Computed values

* rhombohedral Co2AgSn4 in R-3m, #166: DFT-PBEsol formation energy per atom -0.09 eV atom⁻¹
* monoclinic C4H8N2O4 in C2/m, #12, P = 8 GPa: DFT (LDA) V/N 7.0 Å³/atom; vs lab value: C4H8N2O4 (C2/m) at ambient pressure: volume 9.35 Å³/atom (diffraction)
* hexagonal Au2Pb3 in P6_3/mmc, #194, (0001)-plane biaxial strain: +1%, cell clamped out of plane: DFT-r2SCAN ⟨d_NN⟩ 2.950 Å, shortest Au–neighbor distance in the first coordination shell 2.870 Å, longest Au–neighbour distance in the first coordination sphere 3.122 Å
* monoclinic BaLaNiPO6 in Cm, #8: DFT-HSE06 computed band gap 3.95 eV
* orthorhombic Fe4Co2PtNi3 in Amm2, #38, P = 3 GPa: DFT-PBEsol magnetic moment 1.55 μB per atom
* orthorhombic Ga2HfO5 in Cmcm, #63: DFT-r2SCAN electron effective mass 0.37 m0
* tetragonal MoSiC2 in P-4m2, #115: DFT-PBEsol V/N 11.6 Å³/atom
* orthorhombic Al5N3PAs in Imm2, #44: DFT-PBEsol D(E) averaged from about 0.2 eV below to about 0.2 eV above E_F 0.052 states/eV per atom
* CoPd5Si3 in I-4m2: DFT-PBEsol theoretical density 8.612 g/cm^3, ⟨d_NN⟩ 2.393 Å, lattice parameter a 3.947 Å, c lattice constant 16.72 Å, average Pd-site bond length (first coordination sphere) 2.629 Å
* monoclinic In2AlGa2P4As in Cm, #8: DFT-HSE06 lattice parameter a 20.81 Å, cell parameter along the b axis 4.008 Å, c lattice constant 5.690 Å, theoretical density 4.327 g/cm^3, ⟨d_NN⟩ 2.412 Å, β (conventional cell) 105.9 °
* hexagonal MnRuGe in P6_3/mmc, #194: DFT-r2SCAN D(E) averaged from about 0.2 eV below to about 0.2 eV above E_F 0.435 states/eV per atom, spin polarization near E_F 24.18 %, maximum atom-resolved spin moment 3.775 μ_B
* orthorhombic Cs2PtBi2 in Cmcm, #63: TASK (remark: doubtful) harmonic mean of the directional hole effective masses 0.840 m0